DFT results

compound	symmetry	case	experiment	functional	remark	average electron effective mass [mₑ]
trigonal Ag₂CaP₂Sr	P3̄m1	-	-	r2SCAN	doubtful	0.98
triclinic BiLi₂SbSr₂Te₆	P1̄	2 + 2 superlattice	-	PBEsol	-	0.18
orthorhombic Cs₂NiPdSe₄Tl₂	Pmn2₁	2 + 2 superlattice	-	r²SCAN-L	-	0.69
orthorhombic AlGaMgSe₄	P222	1 + 1 superlattice	-	r2SCAN	-	0.23
rhombohedral BiCsS₂	R3m	-	-	r2SCAN	-	0.26
3R-AgO₂Sc	-	-	-	HISS	-	0.65
monoclinic Pb₃SSeSn₃Te₄	Pm	1 + 1 superlattice	-	BEEF-vdW	-	0.17
orthorhombic AlGaTe₃	Imm2	1 + 1 superlattice	-	PBEsol	-	0.31
cadmium silicon diphosphide chalcopyrite	-	-	-	mBJ	-	0.38
orthorhombic Mg₃Se₂Te₂Zn	Pmm2	-	-	LDA	-	0.16
orthorhombic Na₂GeO₃ (sodium metagermanate)	Cmc2₁	-	-	r²SCAN+rVV10	-	0.43
Ga2Te3	I41md	-	Ga2Te3 (α, cubic, F-43m): electron mass 0.39 m_e	PBEsol	-	0.33
orthorhombic Cl₄Li₂Mn	Cmmm	-	-	PBEsol	doubtful	1.80
monoclinic LaO₈Ta₂Y	Cm	1 + 1 superlattice	-	r2SCAN	-	1.19
orthorhombic BrClIn₂	Pmmm	3 + 3 superlattice	-	r2SCAN	doubtful	0.28
trigonal BaGaSb	P3m1	-	-	AK13	-	0.32
tetragonal AsGd₂O₈V	I4̄m2	1 + 1 superlattice	-	optB88-vdW+U+SOC	-	2.04
tetragonal IO₂SrY	I4mm	-	-	vdW-DF2	-	0.90
monoclinic C₂Cu₂N₂SSe	Pc	2 + 2 superlattice	-	PBEsol+D3(BJ)	-	0.52
orthorhombic CdCsMgRbSb₂	Pmm2	1 + 1 superlattice	-	EV93	-	0.21
tetragonal ZnSe (zinc(II) selenide)	P4₂/mnm	-	ZnSe (F-43m): electron mass 0.13 m_e	GLLB-SC	-	0.13
trigonal AlGaN₂	P3m1	3 + 3 superlattice	-	PBEsol	-	0.25
monoclinic Cd₄Mg₂S₄SeTe	Cm	-	-	r2SCAN	-	0.17
Pb2Sb2O4ICl	Amm2	-	-	MS2	-	0.35